DFT results

PET-MAD-S 1.6 (machine-learned potential) run on AlGa2SbAs2 (P3m1), +2% biaxial strain in the (10-10) plane finished: volume = 26 Å³/atom
rVV10 run on SnW2S3Se3, freestanding sheet finished: DOS within ~0.2 eV of E_F = 0.529 states/eV per atom
PET-OMat-S (machine-learned potential) run on 4H-ZnS, biaxial ε_∥ = -0.75%, (0001) plane (remark: without LO-TO splitting) finished: highest phonon wavenumber at q = 0 (without LO–TO splitting) = 330 cm⁻¹; vs observed: unstrained ZnS (F-43m): highest zone-centre phonon = 276.9 cm⁻¹ (inelastic neutron scattering at room temperature)
MACE-MPA-0+D3(BJ) (machine-learned potential) run on Al7As4Sb3 (R3m), biaxial ε_∥ = -3%, (0001) plane finished: energy relative to the unstrained structure = 19.22 meV per atom, ⟨σ_∥⟩ (tension positive) = -4.180 GPa
r2SCAN run on ordered Ga0.5Al0.5P (P-4m2) (remark: without LO-TO splitting) finished: highest phonon wavenumber at q = 0 (without LO–TO splitting) = 437 cm⁻¹
PBE run on SnGeSi2O8 (P3), ε_biax = +2.4% in the (0001) plane, all other strains zero finished: hole eff. mass (directional harmonic avg.) = 2.610 m0, energy relative to the unstrained structure = 3.570 meV per atom, ⟨σ_∥⟩ (tension positive) = 1.538 GPa
PET-OMat-S (machine-learned potential) run on Nb3Ru6Co2Ni (Pmm2) finished: bulk modulus = 239 GPa
PBEsol run on NiO (R-3m), -1.5% axial strain in the [11-20] direction finished: volume = 9 Å³/atom; vs observed: unstrained NiO (Fm-3m): volume = 9.12 Å³/atom (diffraction)